First-principles data

WC gives ScGaAl2Se6 in R3 (remark: doubtful: it includes the strain energy of another functional's geometry) a formation energy of -0.9 eV/atom.
DFT-PBEsol gives ordered Sc0.5Al0.5N in P3m1 an εs of 12.
As measured, unstrained WSe2 (P63/mmc) has a refractive index of 4.5 (at 589 nm, only one index listed). PBE+D3(BJ) predicts that 2H-WSe2 in P63/mmc (+4.5% shear strain between [1-100] and [0001]) has a lowest q = 0 optical phonon frequency ν_opt (minus sign if imaginary) of 21.34 cm-1, an average ε∞ of 13.11 and a zero-frequency electronic refractive index (directional average) of 3.621.
DFT (r2SCAN) predicts that Li2HgSiTe4 in I-42m has an atomic volume of 31 A^3/atom.
optB88-vdW predicts that YGaN2 in R-3m has a formation energy of -1.0 eV/atom.
DFT (r2SCAN) predicts that NbSiC2 in P3m1 has a mean density of states in a window of roughly ±0.2 eV centred on EF of 0.214 states/eV per atom.
LDA (VWN) gives TiNbGe2Si2 in C2 (+1% axial strain in the [100] direction) a mean density of states in a window of roughly ±0.2 eV centred on EF of 0.283 states/eV per atom.
PBEsol+D3 gives BaFCl in P4/nmm a harmonic mean of the directional hole effective masses of 1.421 m₀.
PET-MAD-S 1.6+D3(BJ) (machine-learned potential) gives ordered AlTe0.5Se0.375S0.125 in P3m1 (-3.6% (0001) biaxial strain) an E(ε) − E(0) of 23.69 meV per atom and a half-trace of the in-plane stress tensor (compression negative) of -4.080 GPa.
When CaCO3 (R-3c) is measured, the formation enthalpy is -1207.6 kJ/mol, or -2.5032 eV/atom (298 K). DFT (LDA) predicts that calcium carbonate in P321 (remark: doubtful: it includes the strain energy of another functional's geometry) has a formation energy of -2.5 eV/atom.
Experiment gives ScAuGe (P63mc) at ambient pressure a volume of 18.34 Å³/atom (diffraction). DFT-PBE predicts that ScAuGe in P63mc (at 10 GPa) has an atomic volume of 18 A^3/atom.
When unstrained Hf0.5Ti0.5O2 (Pbcn) is measured, the density is 7.21 g/cm³. DFT-PBE gives ordered Hf0.5Ti0.5O2 in Pc (-1% axial strain in the [100] direction) an a-axis lattice constant of 4.927 angstrom, a unit-cell parameter b of 5.002 angstrom, a c-axis length of 5.379 angstrom, a crystal density of 7.320 g/cm³, an average nearest-neighbor distance of 1.920 angstrom and a min. O–1NN distance of 1.842 angstrom.
DFT-PBE predicts that PbMn5SeTe5 in P3m1 (lattice fixed to that of PbMg5SeTe5) has a net magnetization of 2.1 μB per atom.
MACE-MPA-0 (machine-learned potential) predicts that InGaS3 in R-3 (+1.5% axial strain in the [0001] direction) has an E(ε) − E(0) of 1.446 meV per atom and an axial stress under uniaxial loading (tensile positive) of 1.506 GPa.
PBE+D3(BJ) gives Sb2S3 in C2/m (-4.5% uniaxial strain along [100], other dimensions held) a me* of 0.23 m₀.
DFT-PBEsol predicts that ordered Hf0.5Zr0.5N in Pmma has a mean density of states in a window of roughly ±0.4 eV centred on EF of 0.253 states/eV per atom and an energy relative to the ordered C2/m structure of 3.594 meV per atom.
DFT-PBE gives an isolated sheet of HfBiCl (biaxial strain ε∥ = +2%) an average nearest-neighbor distance of 2.796 angstrom, a z_max − z_min of the atomic positions of 4.167 angstrom, a min. Hf–1NN distance of 2.625 angstrom and a longest Hf bond length in the first coordination shell of 2.625 angstrom.
hybrid DFT (HSE06) predicts that Pb2SnTiO6 in Fm-3m has a calculated minimum direct band gap of 4.228 eV.
vdW-DF-C09 gives hafnium(IV) sulfide in Pa-3 an atomic volume of 20 A^3/atom.
DFT (r2SCAN) predicts that ordered Ge0.5Si0.5O2 in I-4 (+2.4% (110) biaxial strain) has a c-axis length of 7.639 angstrom, a crystal density of 2.869 g/cm³, an average nearest-neighbor distance of 1.642 angstrom, a min. Si–1NN distance of 1.623 angstrom, a longest Si bond length in the first coordination shell of 1.624 angstrom and an out-of-plane strain normal to (110) of -1.217 %.
DFT-PBE gives ordered WS1.25Se0.75 in P3m1 ((0001) in-plane biaxial strain of -3%, no out-of-plane cell relaxation) a me* of 0.43 m₀.
DFT-PBEsol predicts that Fe6PtNi in P4/mmm has a formation energy of 0.0 eV/atom.
PBE+D3(BJ) predicts that diantimony tritelluride in R-3m (-0.5% (0001) biaxial strain) has a lowest q = 0 optical phonon frequency ν_opt (minus sign if imaginary) of 52.01 cm-1.
MACE-MPA-0 (machine-learned potential) gives ordered Hf0.5Zr0.25Ti0.25N in P2/m a bulk modulus of 264 GPa.